intermetallic FeCo6Pt (space group No. 123), +1.5% (110) biaxial strain by PET-OMat-S (machine-learned potential) -> volume 11.9 Å³/atom
intermetallic CaMg4Y (space group No. 187), +1.6% (0001) biaxial strain by PBEsol -> strain normal to the (0001) plane -0.931 %
Ni2Si2O7 (space group C2/m) by PBE+U -> net moment 0.18 μB/atom
magnesium zinc oxide (Mg5ZnO6) (space group No. 10), uniaxial strain ∥ [001]: -3.6%, transverse dimensions constant by HSE06@PBE -> theoretical band gap 5.59 eV
SiO2 (space group P6222) by PET-OMat-S (machine-learned potential) -> volume 14.0 Å³/atom; vs experimental value: volume = 13.23 Å³/atom (diffraction)
bismuth selenide (Bi2Se) (space group No. 164), ε_biax = +1% in the (0001) plane, all other strains zero by LDA -> theoretical band gap 0.00 eV
SnSi3C4 (space group P-43m) by PBE -> bulk modulus 187 GPa
IrCuAl (space group F-43m) by MS2 -> energy of formation 0.07 eV/atom
alpha-Si3N4, ε_biax = +1.5% in the (0001) plane, all other strains zero by PBE -> mean electron mass 0.58 m_e; vs experimental value: Si3N4 (amorphous): electron mass = 0.5 m_e (film, approximate value)
Al3B3N5P (space group P3m1) by PBE (remark: doubtful: it includes the strain energy of another functional's geometry) -> energy of formation -0.31 eV/atom
Fe2IrPd2Ni3 (space group Pmm2) by PBE -> net moment 1.17 μB/atom
InGaAl4P6 (space group C222), -0.75% uniaxial strain along [010] by PBEsol -> theoretical band gap 1.47 eV
Ga6AlP3As4 (space group No. 160), uniaxial strain ε = -1.5% along [11-20] by PBEsol -> hole mass (harmonic mean over directions) 0.165 m_e, energy relative to the unstrained cell 1.992 meV/atom, uniaxial stress, positive in tension -1.893 GPa
ordered Si0.5Ge2.5N4 (space group No. 6) by PBEsol -> volume 12.0 Å³/atom
ThP2C (space group No. 166), at the lattice parameters of ThB2C by PBEsol -> lowest optical phonon at the zone centre (negative if imaginary) -500.9 cm⁻¹
sodium barium cobalt fluoride (NaBaCoF6) (space group No. 9) by r2SCAN -> theoretical gap between filled and empty bands at the mesh's k-points, which can be wider than the band gap (0 if under 0.1 eV) 1.12 eV